First-principles data

crystal, symmetry, system, method, calculated band gap Eg [eV], experiment
SnPbGe2Te6, P312, -1% biaxial strain in the (0001) plane, rVV10, 0.00, -
Y2SrF8, "C2/m, monoclinic", -, SCAN+rVV10, 7.79, -
BaBO3, "P1, triclinic", -, HSE06, 5.31, -
stannite ZnAg2SiS4, -, -, LDA+U, 1.06, "ZnAg2SiS4 (Pc): optical gap 3.28 eV (at an unstated temperature, by diffuse reflectance spectroscopy)"
ordered CdS0.5Se0.5, "R3m, rhombohedral", -, LDA, 0.49, -
CdIn2SiAs2P2, Fmm2, -, LDA, 0.68, -
VK3O8, "I-42m, tetragonal", -, DD-RSH-CAM, 6.21, -
TiNi2, Cmcm, -1% uniaxial strain along [010], r2SCAN+rVV10, 0.00, -
InTl3Ba4P4, "Cm, monoclinic", -, HSE06, 1.17, -
Ir2LaB2N, "I4/mmm, tetragonal", "+1.6% strain along the [001] axis, no transverse cell relaxation", optB88-vdW, 0.00, -
LaYBi2, R-3m, "+1% biaxial strain in the (10-10) plane, other dimensions held", HSE06, 0.00, -
In2Ir, "Fm-3m, cubic", -, HSE06, 0.00, -
CaHOAt, C2/m, -, HSE06, 3.34, -
InGa5As6, P31m, "+3% uniaxial strain along [11-20], other dimensions held", HSE06, 0.72, -
AlGa2PAs2, "I-4m2, tetragonal", -, HSE06, 2.15, -
L21 SnNi2Ti, -, -, LDA (VWN), 0.00, "band gap 0 eV (Heusler, a metal, no gap)"
Al2Cd2Se3Te2, "P-3m1, trigonal", lattice fixed to that of Mg2Al2Se3Te2, LDA+U, 0.73, -
GaZn2Sc3, "P-3m1, trigonal", "biaxial ε∥ = -0.8%, (0001) plane", BLYP, 0.00, -
Ni10PtFe, "C2/m, monoclinic", "-2.4% strain along the [010] axis, no transverse cell relaxation", MGGAC, 0.00, -
Cu3TlO2, "P2, monoclinic", external pressure of 20 GPa, r2SCAN, 0.00, -
Pt2RuV, "P4/mmm, tetragonal", -, PBEsol, 0.00, -
lanthanum scandate, "R-3, rhombohedral", -, B3PW91, 5.85, LaScO3 (Pnma): band gap 6.0 eV (onset of optical conductivity)
CdRh, "P213, cubic", lattice fixed to that of RhSn, r2SCAN+rVV10, 0.00, -
Zr4O2SbS, "P-6m2, hexagonal", -, PBEsol, 0.00, -